We ran DFT-PBE on B2AlAs3 (space group Imm2) and found that its computed bandgap energy is 0.55 eV. We ran DFT (LDA) on trigonal iron diiodide (space group P-3m1, No. 164) (-4.5% biaxial strain in the (0001) plane) and found that its computed bandgap energy is 0.00 eV. Experimentally, InGaZnO4 (R-3m) has a band gap of 3.27 eV (powder, optical gap). When rhombohedral indium gallium zinc oxide (space group R3m, No. 160) is calculated with PBE0, the computed bandgap energy is 3.85 eV. We ran HSE06@PBE on GeSiO4 (space group C2221) (+1% uniaxial strain along [001]) and found that its computed bandgap energy is 6.14 eV. We ran DFT-HSE06 on hexagonal La3AgSiS7 (space group P6_3, No. 173) (-1.5% biaxial strain in the (0001) plane, other dimensions held) and found that its computed bandgap energy is 2.93 eV. When tetragonal thorium diarsenide is calculated with BLYP, the computed bandgap energy is 0.00 eV. When LaCu4Ni (space group Cmmm) (-3% biaxial strain in the (001) plane, other dimensions held) is calculated with DFT-PBEsol, the computed bandgap energy is 0.00 eV. We ran DFT-PBE on rhombohedral Mg2AuCu3 (space group R-3m, No. 166) (-0.75% biaxial strain in the (0001) plane) and found that its computed bandgap energy is 0.00 eV. When trigonal AsBNP (space group P3m1, No. 156) is calculated with DFT-PBEsol, the computed bandgap energy is 0.00 eV. When KTa0.5Nb0.5O3 (alloy) is measured, the band gap is 3.6 eV. When trigonal K2TaNbO6 (space group P-31c, No. 163) is calculated with DFT-PBE, the computed bandgap energy is 3.78 eV. We ran DFT-HSE06 on Sc2MnS4 (space group Fd-3m) and found that its computed bandgap energy is 1.86 eV. We ran DFT (LDA) on cubic CsHgCl3 (space group Pm-3m, No. 221) (on the lattice of CsPbCl3) and found that its computed bandgap energy is 0.00 eV. We ran DFT-r2SCAN on rhombohedral Li2Sr6SbAsO12 (space group R-3, No. 148) (-0.8% biaxial strain in the (11-20) plane) and found that its computed bandgap energy is 3.89 eV. We ran DFT-PBEsol on Ni2Cu5 (space group R-3m) (-1.2% biaxial strain in the (0001) plane) and found that its computed bandgap energy is 0.00 eV. In the lab, SrSnO3 (Pnma) shows a band gap of 4.16 eV. We ran PBE0@PBE on cubic perovskite strontium tin oxide and found that its computed bandgap energy is 3.36 eV. We ran GW (G0W0 from LDA) on cubic Li2CuSb (space group F-43m, No. 216) and found that its computed bandgap energy is 0.80 eV. We ran HSE06@PBE on orthorhombic Ga2AlAs3 (space group Imm2, No. 44) (on the lattice of Ga2AlP3) and found that its computed bandgap energy is 1.90 eV. Experimentally, In0.5Ga0.5N (alloy, wurtzite, P63mc) has a band gap of 1.75 eV (film, 295 K, optical absorption). When trigonal InGaN2 (space group P3m1, No. 156) is calculated with HSE06@PBE, the computed bandgap energy is 1.16 eV. We ran AM05 on monoclinic ScInN2 (space group C2/m, No. 12) and found that its computed bandgap energy is 1.43 eV. When orthorhombic Ba3ZrSn2O9 (space group Pmmm, No. 47) (on the lattice of Pb3ZrSn2O9) is calculated with vdW-DF-cx, the computed bandgap energy is 1.26 eV. In experiments on unstrained ScN (Fm-3m), the band gap is 0.9 eV. When hexagonal scandium(III) nitride (space group P6_3mc, No. 186) (on the lattice of InN) is calculated with DFT-PBEsol, the computed bandgap energy is 2.75 eV. When zinc-blende SiSn is calculated with PBE0, the computed bandgap energy is 1.69 eV. We ran DFT-HSE06 on BaHfTi2O7 (space group Imma) (at 8 GPa) and found that its computed bandgap energy is 4.18 eV. In the lab, LaGe2 (ThSi2 type (tI12), I41/amd) shows a band gap of 0 eV (a metal, no gap). We ran DFT-PBEsol on hexagonal lanthanum digermanide (space group P6/mmm, No. 191) and found that its computed bandgap energy is 0.00 eV. When tetragonal Ti2Pt2SiGe (space group P-4m2, No. 115) is calculated with DFT-HSE06, the computed bandgap energy is 1.66 eV. When rhombohedral Cs6OBr4 (space group R-3c, No. 167) (-0.75% biaxial strain in the (10-10) plane) is calculated with PBE0, the computed bandgap energy is 3.83 eV. We ran DFT-r2SCAN on wurtzite germanium carbide (space group P6_3mc, No. 186) (started as wurtzite) and found that its computed bandgap energy is 2.70 eV. We ran r²SCAN+D3(BJ) on SrBaF4 (space group P4/mmm) and found that its computed bandgap energy is 6.98 eV. When orthorhombic Mg2Cd2SSeTe2 (space group Pmm2, No. 25) (-0.5% biaxial strain in the (001) plane) is calculated with HSE06@PBE, the computed bandgap energy is 1.86 eV. We ran HSEsol on SrC2N2S2 (space group C2/c) and found that its computed bandgap energy is 4.85 eV. We ran PBE+D3(BJ) on AuBiAsBr (space group R3m) and found that its computed bandgap energy is 0.43 eV. When Bi2Sn2O7 (phase not stated) at ambient pressure is measured, the optical gap is 2.75 eV (Tauc plot, hydrothermal powder, UV-vis diffuse reflectance). We ran optB88-vdW on cubic bismuth tin oxide (at 4.5 GPa) and found that its computed bandgap energy is 2.88 eV.